Calculated properties

We ran r²SCAN on ZrTaNbSi6 (space group P2) and found that its density is 6.513 g/cm^3, its mean NN distance is 2.592 Å, its a is 4.843 Å, its b-axis length is 6.666 Å, its length of lattice vector c is 4.844 Å and its angle between the a and c axes of the conventional cell is 119.5 °.

We ran r²SCAN on CaRhO₃ (space group #63) and found that its density is 5.689 g/cm^3, its mean NN distance is 2.062 Å, its a is 3.114 Å, its b-axis length is 9.816 Å, its length of lattice vector c is 7.295 Å and its average Rh-site bond length (6 nearest neighbors) is 2.008 Å. Experimentally, it has a = 3.101, b = 9.855, c = 7.264 Å (powder X-ray diffraction, on the paper's own axes).